tetragonal Bi₇CoGa₁₆S₃₂ (I4) was studied in r²SCAN, where its volume equals 24.4 Å³ per atom.

Within r2SCAN+rVV10, Ti2PbC (P63/mmc) is found to have a volume of 15.4 Å³ per atom.

Within r²SCAN, Be7Sn8BiAs16 (I-4) is found to have a volume of 23.5 Å³ per atom.

Within r2SCAN+rVV10, CuBC4N4 (P-43m) is found to have a volume of 15.5 Å³ per atom.

triclinic MgNbO₄ (P1̄) was studied in r2SCAN+rVV10, where its volume equals 12.3 Å³ per atom.

cubic CaPb₁₅Se₁₆ (Im3̄m) was studied in r2SCAN+rVV10, where its volume equals 28.8 Å³ per atom.

monoclinic Ag₂Al₂Te₃S (C2) was studied in r²SCAN, where its volume equals 28.0 Å³ per atom.

Within r2SCAN+rVV10, rhombohedral Mg₃TeO₆ (R3̄) is found to have a volume of 10.9 Å³ per atom.

Within r2SCAN+rVV10, rhombohedral RbYTe₂ (R3̄m) is found to have a volume of 36.8 Å³ per atom.

orthorhombic Sr₂CdAs₂ (Cmc2₁) was studied in r²SCAN, where its volume equals 29.0 Å³ per atom. When it is measured, the volume is 28.52 Å³/atom (150 K, diffraction).

Within vdW-DF3-opt2, orthorhombic SiTe (Cmc2₁) is found to have a volume of 27.9 Å³ per atom.

Within HSE06, tetragonal LiNiNbO₄ (P4₃22) is found to have a volume of 10.8 Å³ per atom.

Within r2SCAN+rVV10, rhombohedral Rb₂AuCd (R3m) is found to have a volume of 45.9 Å³ per atom.

Ag4Cu8Sb4SiTe16 (P1) (no spin) was studied in r2SCAN+rVV10, where its volume equals 27.5 Å³ per atom.

rhombohedral Tl₂Ca₃Cl₈ (R3̄m) was studied in r²SCAN, where its volume equals 32.7 Å³ per atom.

Hf2Ni3Al5 (Fm-3m) was studied in r²SCAN, where its volume equals 14.6 Å³ per atom.

Within r2SCAN+rVV10, tetragonal Zr₂Ge (I4/mcm) is found to have a volume of 19.9 Å³ per atom.

Zn2InPN4 (Pmn21) was studied in r2SCAN+rVV10, where its volume equals 11.4 Å³ per atom.

rhombohedral DySbTe₃ (R3m) was studied in r2SCAN+rVV10, where its volume equals 33.2 Å³ per atom.

Within r²SCAN, orthorhombic Y₂MgIr₂ (Immm) is found to have a volume of 20.9 Å³ per atom.

trigonal LaScPd₂Ge₂ (P3̄m1) was studied in r²SCAN, where its volume equals 19.9 Å³ per atom.

BaSb2 (P21/m) was studied in r2SCAN+rVV10, where its volume equals 35.3 Å³ per atom. As measured, it has a volume of 35.13 Å³/atom (diffraction).

Within r2SCAN+rVV10, orthorhombic Y₄BiSe₂ (Cmcm) is found to have a volume of 26.9 Å³ per atom.

Within r²SCAN, cubic Sc₂₆HfN₂₇F (F4̄3m) (spin polarization neglected) is found to have a volume of 11.4 Å³ per atom.